Simulation summary

formula; space group; system; theory; result; experiment
scandium orthoaluminate; C2/m; -; MACE-MPA-0 (machine-learned potential); average volume per atom 11.6 Å³/atom; ScAlO3 (Pnma): volume = 9.30 Å³/atom (283 K, diffraction)
FeCoB; Pbcm; (010) face, 7.5 Å film; DFT (PBE); surface energy per unit area 3.12 J/m²; -
Cd2Zn2SiGeS8; C2/m; -; hybrid DFT (HSE06); computed energy gap between occupied and unoccupied states 0.966 eV; -
Ni3Sn2Sb2; C2/m; under -1% of biaxial strain in the (001) plane (on the ordered crystal's own axes); DFT (PBE); "a-axis lattice constant 12.22 Å; b lattice parameter 4.054 Å; c-axis lattice parameter 5.355 Å"; -
ordered Hf0.5Ti0.5C; R-3m; (10-10) face, 3.6 Å film; DFT (PBEsol); "average nearest-neighbour interatomic distance 2.087 Å; slab thickness between the outermost nuclei 2.333 Å; closest atom–atom distance 2.032 Å"; -
GaAlNAs; P3m1; neutral missing Al atom (v_{Al}) (next to 1 N), 32-atom cell; DFT (PBEsol); DOS within ~0.4 eV of EF 0.130 states/eV per atom; -
ordered Hf0.75Zr0.25; Pmm2; neutral missing Hf atom (v_{Hf}) (site 3 of 3), 32-atom cell; DFT (PBEsol); "mean outward NN displacement Δr around the defect -0.024 Å; maximum host-atom displacement Δr_max 0.062 Å"; -
wurtzite HgS; P63mc; (11-20) surface, 8.3 Å film; rSCAN; ionization energy 5.98 eV; HgS (phase not stated): ionisation energy = 5.9 eV (photoelectric threshold)